Formula & Symmetry & System & Functional & Result & experiment \\
\hline
potassium fluoride & Fm-3m, #225 & - & r2SCAN+D4 & volume per atom 19 Å3/atom & volume = 19.11 Å³/atom (diffraction) \\
chromium trisulfide & Ama2, #40 & - & PBE+rVV10L & volume per atom 25 Å3/atom & - \\
CuAu-ordered Ga0.5Al0.5As & P-4m2, #115 & - & SevenNet-l3i5 (machine-learned potential) & ΔEf -0.4 eV per atom & - \\
orthorhombic magnesium silicon nitride & - & uniaxial strain ∥ [100]: -2% & GGA-PBE & E_strain 3.341 meV per atom; longitudinal stress in uniaxial tension (+) or compression (−) -4.745 GPa & - \\
NbSbBr & P-6m2, #187 & - & rev-vdW-DF2 & density of states within about 0.2 eV of the Fermi energy 0.694 states/eV per atom & - \\
Pd2FeCo & Pmm2 & on the lattice of Mn2FeCo & GGA-PBE & magnetization M 1.2 μB per atom & - \\
K2SnBrClI4 & I4mm, #107 & - & r2SCAN+D3(BJ) & mh* (harmonic average over directions) 0.822 mₑ & - \\
Sc3CoC4 & Immm, #71 & +1.5% equibiaxial strain in (001) & PET-MAD-S 1.6 (machine-learned potential) & volume per atom 11 Å3/atom & unstrained Sc3CoC4 (Immm): volume = 11.11 Å³/atom (293 K, diffraction) \\